Computed values

Task: estimate the PET-OMAD-S (machine-learned potential) result for HfNbC2 (P4/mmm) (1 + 1 superlattice).
Answer: volume 11.6 Å³ per atom

Task: estimate the LDA result for Li$_2$CuSb (P6$_3$/mmc, no. 194).
Answer: volume 16.8 Å³ per atom

Q: What does GGA-PBE give for Na$_2$ClF (P4/mmm, no. 123)?
A: The volume is 18.7 Å³ per atom.

Q: What does LDA give for cubic aluminium antimonide?
A: The volume is 28.4 Å³ per atom.
Experimentally, it has a volume of 28.86 Å³/atom (diffraction).

Q: What does r²SCAN give for ScAlGaN$_3$ (P3m1, no. 156)?
A: The volume is 9.7 Å³ per atom.

Q: What does r2SCAN+D4 give for 3C-metallic silver?
A: The volume is 17.1 Å³ per atom.
Experiment gives it a volume of 17.06 Å³/atom (diffraction).

Task: estimate the SCAN result for Al (Fm-3m).
Answer: volume 16.1 Å³ per atom
Measurements on Al (Fm-3m) find a volume of 16.41 Å³/atom (diffraction).

Q: What does PET-OMat-S (machine-learned potential) give for PdAgSn$_2$ (P$\bar{3}$m1, no. 164)?
A: The volume is 22.6 Å³ per atom.

Q: What does PET-MAD-S 1.6 (machine-learned potential) give for SiTiC (Cmmm, no. 65)?
A: The volume is 11.7 Å³ per atom.

Task: estimate the WC result for beta-plumbic oxide (at 6 GPa).
Answer: volume 14.1 Å³ per atom
In experiments on PbO2 (P42/mnm) at ambient pressure, the volume is 13.88 Å³/atom (diffraction).

Task: estimate the GGA-PBEsol result for Ta$_2$NbN$_3$ (P$\bar{6}$2m, no. 189).
Answer: volume 11.2 Å³ per atom

Task: estimate the PET-OMAD-S+D3(BJ) (machine-learned potential) result for hexagonal H$_2$CdO$_2$.
Answer: volume 9.4 Å³ per atom
When H2CdO2 (Cm) is measured, the volume is 9.85 Å³/atom (diffraction).

Task: estimate the GGA-PBEsol result for zinc-blende gallium monophosphide (+1.6% biaxial strain in the (001) plane).
Answer: volume 20.4 Å³ per atom
In experiments on unstrained GaP (F-43m), the volume is 20.24 Å³/atom (diffraction).

Task: estimate the LDA result for LaCu$_2$ (P6/mmm, no. 191) (+2.4% uniaxial strain along [0001]).
Answer: volume 19.4 Å³ per atom
As measured, unstrained LaCu2 (P6/mmm) has a volume of 20.81 Å³/atom (diffraction).

Task: estimate the GGA-PBE result for ordered Hf$_{0.5}$Zr$_{0.5}$C (P4/mmm, no. 123).
Answer: volume 12.7 Å³ per atom

Q: What does GGA-PBEsol give for ScAl2N3 (I-4m2)?
A: The volume is 11.7 Å³ per atom.

Task: estimate the GGA-PBEsol result for rock-salt lithium hydride.
Answer: volume 7.9 Å³ per atom
As measured, it has a volume of 8.45 Å³/atom (diffraction).

Q: What does GGA-PBE give for Mo$_2$NbCN$_2$ (P3m1, no. 156)?
A: The volume is 10.7 Å³ per atom.

Task: estimate the PET-OMAD-S (machine-learned potential) result for L12 Ni3Ge (Pm-3m).
Answer: volume 10.9 Å³ per atom

Q: What does LDA give for Ti$_2$CGe MAX phase (P6$_3$/mmc, no. 194)?
A: The volume is 12.7 Å³ per atom.

Task: estimate the GGA-PBEsol result for rock-salt barium monoselenide.
Answer: volume 35.2 Å³ per atom
Experiment gives it a volume of 35.94 Å³/atom (diffraction).

Q: What does LDA give for GaAlSb2 (P-4m2)?
A: The volume is 28.1 Å³ per atom.

Task: estimate the GGA-PBE result for CsCl-type CaCd.
Answer: volume 28.3 Å³ per atom

Task: estimate the GGA-PBE result for ordered Ge$_{0.5}$Si$_{0.5}$C (R3m, no. 160) (+1.6% biaxial strain in the (0001) plane).
Answer: volume 12.3 Å³ per atom